Calculated properties

r2SCAN gives IrRhB (Pnma, #62) a net magnetization of 0.10 Bohr magnetons per atom.

the learned potential PET-MAD, at its own relaxed structure and not DFT's gives SnIr3BaS2 (R-3m, #166) a volume of the structure optimised with an ML potential alone of 22.26 Å³/atom, an E_form (relaxed and evaluated with an ML potential) of -0.685 eV atom⁻¹ and an energy above the convex hull after relaxation with a machine-learned potential alone of 228 meV per atom.

PBE predicts that Os2W (I4/mmm, #139) has a mean atomic volume of 15.0 Å³/atom.

PBEsol, at 300 K with vibrations predicts that tetragonal lanthanum orthovanadate (I41/amd, #141) has a vibrationally corrected PBEsol equilibrium volume at 300 K of 15.02 Å³/atom. Experiment gives LaVO4 (P21/c) a volume of 13.90 Å³/atom (293 K, diffraction).

rev-vdW-DF2 gives S2O3Cl4 (P3, #143) a volumetric mass density of 1.84 g/cc and an energy above the convex hull of competing phases of 117 meV per atom.

r2SCAN+rVV10 with independent particles and HSE06's gap gives Ta3SI7 (P3m1) (gap: HSE06, wavelength: 808, thickness: 500) a polarization-dependent absorption edge shift of 0.06 eV, an optical absorption coefficient α at 808 nm of 5.70 per μm, a theoretical maximum solar cell efficiency for a film 500 nm thick of 31.0 % and an electronic contribution to the relative permittivity at the independent-particle level of 8.13.

r2SCAN+rVV10 gives silver(I) selenate (Ag2SeO4) (Fddd, #70) a G of 10 GPa and an E-modulus of 29 GPa.

r2SCAN predicts that Eu3NbO6 (P21/c) has a volumetric mass density of 7.49 g/cc and a cohesive energy Ec of 6.25 eV atom⁻¹.

r2SCAN predicts that Mg2Ge3O10H4 (P1, #1) has an E_form of -1.84 eV atom⁻¹.

r2SCANh predicts that cobalt(III) fluoride (CoF3) (C2/c, #15) has a mean atomic volume of 12.0 Å³/atom. As measured, CoF3 (R-3c) has a volume of 12.09 Å³/atom (diffraction).

r2SCAN gives CoFe3P2 (P21/m, #11) a mean atomic volume of 10.9 Å³/atom.

DD-r2SCANH with spin-orbit coupling predicts that RuPSe (P21/c) has a theoretical Eg of 1.74 eV.